Computed values

formula	symmetry	case	theory	volume [Å³/atom]	experimental value
tetragonal CaAgZnSi2	I-4m2	-	MACE-MPA-0 (machine-learned potential)	18.7	-
tetragonal HgHf2Ti	P4/mmm	-	hybrid DFT (HSE06)	20.5	-
monoclinic Na4H2O2BrCl	Pm	-	OFR2	15.3	-
rhombohedral magnesium carbodiimide	R-3m	at p = 4 GPa	DFT (LDA)	10.2	-
trigonal TaMoS3Te	P3m1	-	SCAN+rVV10	20.2	-
tetragonal ruthenia	P42/mnm	-0.75% (001) biaxial strain	hybrid DFT (HSE06)	10.1	unstrained RuO2 (P42/mnm): volume 10.46 Å³/atom (diffraction)
tetragonal InSbSe2	P4/mmm	-	PBEsol+D3(BJ)	24.3	-
cubic barium gadolinium tantalum oxide	Fm-3m	-	DFT (r2SCAN)	15.5	-
orthorhombic WRuCoNi	Pmmm	+2% (001) biaxial strain	PET-OMat-S (machine-learned potential)	13.0	-
rhombohedral FrNS3	R3m	-	DFT (r2SCAN)	30.5	-
orthorhombic BaSrRh2Co2As4	C222	-	DFT (PBEsol)	19.1	-
tetragonal MgInBr2Cl	P4/mmm	-	TPSSh	27.8	-
Sc3GaN4	Cmmm	-	PET-OMAD-S (machine-learned potential)	10.7	-
orthorhombic Ba2Ta2O7	Imma	-	hybrid DFT (HSE06)	14.8	-
rhombohedral Zn2GaBiO6	R3	-	DFT (r2SCAN)	11.0	-
NbRuCu2	P4/mmm	-	DFT (r2SCAN)	13.6	-
monoclinic Al4SeS5	Cm	-	HSE06+D3(BJ)	19.3	-
normal spinel magnesium aluminium oxide	-	-1.5% [111] uniaxial strain	DFT (r2SCAN)	9.3	unstrained MgAl2O4 (Fd-3m): volume 9.42 Å³/atom (diffraction)
tetragonal La3O4I	P4/mmm	-	r2SCAN+D3(BJ)-ATM	20.8	-
wurtzite cadmium monoxide	P63mc	-	DFT (PBEsol)	16.3	CdO (Fm-3m): volume 12.95 Å³/atom (diffraction)
HgGa4P4Te	R3m	-3.6% biaxial strain in the (0001) plane	PET-OMat-S (machine-learned potential)	22.1	-
tetragonal Ta3PdZn2	P4/mmm	-	vdW-DF2	17.6	-
Ti4MgCd	Cmmm	-	DFT (r2SCAN)	18.3	-
YScIn2N4	P4/mmm	+2.4% biaxial strain in the (001) plane	hybrid DFT (HSE06)	13.2	-